DFT results

We ran r2SCAN meta-GGA on a nanosheet of CdSn$_3$O$_4$ and found that its calculated direct band gap is 2.090 eV.
We ran rev-vdW-DF2 on monoclinic NbW$_2$PdSi$_5$ (Cm) and found that its formation energy per atom is -0.2 eV/atom.
When HfZrO4 (P-4m2) is calculated with r2SCAN meta-GGA (remark: doubtful: it includes the strain energy of another functional's geometry), the formation energy per atom is -3.8 eV/atom.
When trigonal La$_5$YO$_9$ (P3m1) (+2.4% (0001) biaxial strain) is calculated with MACE-MPA-0+D3(BJ) (machine-learned potential), the average volume per atom is 16 Å^3/atom.
When tetragonal InGa$_2$P$_3$ (I$\bar{4}$m2) is calculated with r2SCAN+D3(BJ), the static dielectric constant ε$_0$ is 12.
We ran DFT (PBEsol) on antifluorite Na$_2$Se and found that its average volume per atom is 26 Å^3/atom. Experiment gives Na2Se (Fm-3m) a volume of 26.31 Å³/atom (diffraction).
We ran SCAN on monoclinic Ta$_4$Co$_7$Cu (C2/m) and found that its average volume per atom is 12 Å^3/atom.
When LiO (P42/mmc) is calculated with MACE-MPA-0 (machine-learned potential), the lowest Γ-point phonon frequency excluding acoustic modes (imaginary reported as negative) is -547.5 1/cm.
When monoclinic SnPtS$_4$ (P2/m) (-2% (001) biaxial strain) is calculated with PBE+D3(BJ), the harmonic mean of the directional hole effective masses is 0.428 m_e, the ΔE vs. the undeformed cell is 5.810 meV per atom and the mean in-plane stress (negative in compression) is -2.298 GPa.
When orthorhombic Sn$_3$GeSi$_2$N$_8$ (Imm2) (shear strain of +2.25% between the [001] and [010] directions) is calculated with DFT (PBEsol), the calculated E$_{gap}$ is 0.8 eV.
When Ta2SiGe (Pmm2) (+0.5% uniaxial strain along [010]) is calculated with PET-OMAD-S (machine-learned potential) (remark: without LO-TO splitting), the highest optical phonon frequency at Γ is 376 1/cm.
When a nanosheet of ordered Sn$_{0.5}$Ge$_{0.5}$Te (strained +4% along both in-plane axes) is calculated with revPBE (remark: doubtful), the E$_{vac}$ − E$_{VBM}$ is 4.5 eV.
We ran HSE03 on hexagonal ZnAl$_2$PbO$_6$ (P$\bar{6}$m2) (using the ZnSc$_2$PbO$_6$ cell parameters) and found that its calculated E$_{gap}$ is 0.0 eV.
We ran MACE-MPA-0 (machine-learned potential) on RbLiTi4O8 (F-43m) and found that its average volume per atom is 12 Å^3/atom.
We ran PET-OMat-S (machine-learned potential) on tetragonal YCo$_2$Ge$_2$ (I4/mmm) and found that its average volume per atom is 16 Å^3/atom.
We ran DFT (PBE) on rhombohedral Au$_3$VSe$_3$S (R3m) and found that its calculated E$_{gap}$ is 0.5 eV.
When orthorhombic Ti$_2$NbWCo$_8$ (Pmm2) (-1% (010) biaxial strain) is calculated with SevenNet-l3i5 (machine-learned potential), the average volume per atom is 12 Å^3/atom.
When ScGeSe2I (I-4m2) (-1.6% biaxial strain in the (001) plane) is calculated with DFT-LDA, the calculated E$_{gap}$ is 0.7 eV.
When Na2LiF3 (P-3m1) (+2% biaxial strain in the (0001) plane, other dimensions held) is calculated with DFT (PBE), the ΔE vs. the undeformed cell is 2.435 meV per atom and the mean in-plane stress (negative in compression) is 2.225 GPa.
When orthorhombic TiNbO$_4$ (Pmn2$_1$) (+2.4% (100) biaxial strain) is calculated with DFT (PBEsol), the average volume per atom is 11 Å^3/atom.
When 1T-HfSe$_2$ is calculated with PBE+D3(BJ), the lowest Γ-point phonon frequency excluding acoustic modes (imaginary reported as negative) is 97.83 1/cm.
When Mn2Fe3 (Fmmm) (-1.2% biaxial strain in the (001) plane) is calculated with DFT (PBEsol), the longest Fe bond length in the first coordination shell is 2.426 Å and the strain perpendicular to the (001) plane is 0.837 %.
We ran DFT (PBEsol) on orthorhombic ordered Hf$_{0.75}$Ti$_{0.25}$C (Pmmm) (-1% (001) biaxial strain) and found that its DOS near E$_F$ (about ±0.2 eV) is 0.144 states/eV per atom, its ΔE vs. the undeformed cell is 4.281 meV per atom and its mean in-plane stress (negative in compression) is -5.836 GPa.
We ran DFT (PBEsol) on rhombohedral TaV$_3$N$_4$ (R$\bar{3}$m) (at 1.5 GPa) and found that its DOS near E$_F$ (about ±0.2 eV) is 0.748 states/eV per atom.
We ran DFT (PBEsol) on trigonal CsAu$_3$Se$_2$ (P$\bar{3}$m1) (-2.25% (10$\bar{1}$0) biaxial strain) (remark: without LO-TO splitting) and found that its highest optical phonon frequency at Γ is 246 1/cm.
When orthorhombic PtNiSi$_2$ (Pmc2$_1$) (-2.4% (100) biaxial strain) is calculated with DFT (PBE), the longest Pt bond length in the first coordination shell is 2.796 Å and the strain perpendicular to the (100) plane is 2.708 %.
We ran DFT-LDA on rhombohedral InGaMgO$_4$ (R3m) and found that its average volume per atom is 11 Å^3/atom.
When tetragonal Ni$_6$SbTe$_2$ (I4mm) (shear strain of +3.38% between the [001] and [100] directions) is calculated with DFT (PBEsol), the DOS near E$_F$ (about ±0.2 eV) is 0.707 states/eV per atom, the ΔE vs. the undeformed cell is 3.066 meV per atom and the shearing stress (τ) is 1.929 GPa.
We ran HSE06@PBE on rhombohedral CsHgAs$_3$O$_6$ (R3) (+1% (0001) biaxial strain) and found that its calculated direct band gap is 2.975 eV.
We ran SevenNet-l3i5 (machine-learned potential) on CdAl2SiO6 (P-6m2) (remark: doubtful: it relaxed to a cell whose proportions differ from the given one's by over 8%) and found that its formation energy per atom is -1.9 eV/atom.
When cubic Tl$_2$TeCl$_6$ (Fm$\bar{3}$m) (uniaxial strain ∥ [001]: +2%, transverse dimensions constant) is calculated with DFT-LDA, the calculated direct band gap is 2.437 eV.
When tetragonal Nd$_2$Ti$_2$O$_5$Se (P4/mmm) is calculated with SevenNet-l3i5 (machine-learned potential), the elastic modulus C$_{44}$ is 10.26 GPa.